Calculated properties

[AM05+U] FeOSe2Y in C2/m, monoclinic: total magnetic moment per atom = 0.61 μB/atom
[CAM-B3LYP+SOC] ordered Cd0.6Hg0.4Se in R3m, rhombohedral, +1% biaxial strain in the (10-10) plane, other dimensions held: calculated bandgap energy = 2.68 eV
[PET-OMAD-S (machine-learned potential)] Nb in Fd-3m, cubic: volume per atom = 18.2 Å³/atom [observed: Nb (Im-3m): volume = 17.98 Å³/atom (diffraction)]
[PBEsol] MgPt2Zn3 in P6/mmm: lowest optical-branch frequency at the BZ center (negative for an imaginary mode) = 33.18 1/cm
[GFN1-xTB (tight binding)] Pt, +2% uniaxial strain along [111]: elastic strain energy = -2.567 meV per atom, σ (uniaxial, tension positive) = -1.724 GPa
[PBEsol] Au3FrS2 in P-3m1, trigonal: lowest optical-branch frequency at the BZ center (negative for an imaginary mode) = 34.33 1/cm, direction-averaged optical dielectric constant = 5.936, zero-frequency electronic refractive index (directional average) = 2.436, ne − no = -0.564
[PBEsol+DMFT] ZnNi4AlP in P4/mmm: largest persistent d-electron local moment in the paramagnet = 0.072 μ_B, max. instantaneous d moment = 0.973 μ_B, quasiparticle mass enhancement = 1.281
[r2SCAN+D3(BJ)] S4VW2 in C2/m, monoclinic: E_form = -0.90 eV per atom
[mTASK] AlGa2N2P in P3m1, trigonal, +2% biaxial strain in the (11-20) plane, other dimensions held: near-Fermi-level density of states (DOS, window half-width ≈ 0.2 eV) = 0.043 states/eV per atom
[PBEsol] Cu4InSn in F-43m, cubic, on the lattice of InNbCu4 (remark: without LO-TO splitting): maximum zone-center phonon frequency (no LO-TO splitting) = 333 1/cm
[HSE06] AgInTe2 in I-42d, -0.8% biaxial strain in the (100) plane: calculated bandgap energy = 0.99 eV [observed: unstrained AgInTe2 (I-42d): band gap = 1.03 eV]
[PBEsol] AlCsH6NaRb in F-43m, cubic: E_form = -0.28 eV per atom